First-principles data

Within SCAN, rhombohedral KIrS2 in R3m, rhombohedral (uniaxial strain ∥ [0001]: +1.5%) is found to have a volume of 20 Å3/atom.

Within SevenNet-l3i5 (machine-learned potential), Cu2ZnSiS4 in Pmn21 (at 10 GPa) is found to have a volume of 17 Å3/atom. Experiment gives Cu2ZnSiS4 (Pmn21) at ambient pressure a volume of 18.26 Å³/atom (296 K, diffraction).

monoclinic BaSr2CaSe4 in P2/m, monoclinic (with the lattice vectors of BaSr2CaTe4) was studied in HSE06, where its calculated lowest direct band-gap energy E_dir equals 2.926 eV.

Within HSE03, cubic ZrIrCuIn in F-43m, cubic is found to have a calculated band gap of 0.0 eV.

Within r²SCAN+D4, monoclinic AgZn2AlSO3 in Cm, monoclinic is found to have a volume of 14 Å3/atom.

Mg2LaScMn4Al2 in C222 was studied in AM05, where its electronic DOS in a window of about ±0.4 eV centered on the Fermi energy equals 1.004 states/eV per atom, its spin polarization P close to the Fermi level equals 16.42 % and its maximum local spin moment equals 0.987 μB.

Within r2SCAN, tetragonal SrPbBr4 in P4/mmm, tetragonal (remark: doubtful) is found to have a hole eff. mass (directional harmonic avg.) of 0.990 m₀.

Within PBEsol, KMoCl6 in R-3 is found to have a vt (polycrystal) of 1.087 km s⁻¹ and a θD from the mean sound velocity of 120.0 K.

hexagonal YNb2B6 in P6/mmm, hexagonal was studied in r2SCAN, where its volume equals 10 Å3/atom.

Within PET-MAD-S 1.6+D3(BJ) (machine-learned potential), AgCuSc2Se4 in I-42m is found to have a volume of 25 Å3/atom.

monoclinic NiAuBi3 in P2_1/m, monoclinic was studied in GAM, where its volume equals 28 Å3/atom.

Within HSE06, trigonal In2GaAlSb4 in P3m1, trigonal is found to have a lowest optical phonon frequency at Γ (imaginary shown as negative) of 31.86 cm⁻¹.

trigonal TaTi2C2N in P3m1, trigonal was studied in LDA, where its electronic DOS in a window of about ±0.2 eV centered on the Fermi energy equals 0.343 states/eV per atom.

Within r²SCAN+D3(BJ), tetragonal RbKLi2Se2 in P4mm, tetragonal (+3% (110) biaxial strain) is found to have a calculated lowest direct band-gap energy E_dir of 2.926 eV.

Within HSE06, trigonal CsYHgF6 in P312, trigonal (uniaxial strain ∥ [0001]: +1%) is found to have a calculated lowest direct band-gap energy E_dir of 5.429 eV.

orthorhombic Ba2Ta2O7 in Imma, orthorhombic (sheared by +3.6% between the [001] and [010] axes) was studied in HSE06, where its calculated lowest direct band-gap energy E_dir equals 4.703 eV, its E(ε) − E(0) equals 6.060 meV atom⁻¹ and its shear stress σs equals 3.655 GPa.

monoclinic K2CaCd2Te4 in C2/m, monoclinic was studied in PBEsol+D3, where its hole eff. mass (directional harmonic avg.) equals 0.528 m₀.

Within r2SCAN, orthorhombic strontium dihydride is found to have a Voigt–Reuss–Hill shear modulus of 26.70 GPa, a Young's modulus E in the Hill approximation of 65.42 GPa, an isotropic Poisson ratio (VRH) of 0.225, a longitudinal sound speed in the polycrystalline material of 4.747 km s⁻¹ and a vt (polycrystal) of 2.827 km s⁻¹.

Within PBEsol, HgZn4Te5 in R3m is found to have a calculated band gap of 0.4 eV.

Within MACE-MPA-0 (machine-learned potential), orthorhombic ordered Sn0.5Ge0.2Si0.3 in Imm2, orthorhombic (-2.4% (100) biaxial strain) is found to have a lowest optical phonon frequency at Γ (imaginary shown as negative) of 25.42 cm⁻¹.

Within PBEsol, orthorhombic Sc2S2Te in Immm, orthorhombic (remark: doubtful) is found to have an average ε∞ of 10.99 and a polarization-averaged long-wavelength refractive index of 3.316.

Within HSE06, rhombohedral RbGdIn2I6 in R3, rhombohedral is found to have an E_f of -1.3 eV per atom.

tetragonal AuCu2SbS4 in I-42m, tetragonal (uniaxial strain ∥ [001]: +1%) was studied in PBEsol+D3(BJ), where its electronic DOS in a window of about ±0.2 eV centered on the Fermi energy equals 0.158 states/eV per atom.

Within HSE06, cubic Hf2RhZn in Fm-3m, cubic is found to have a volume of 18 Å3/atom.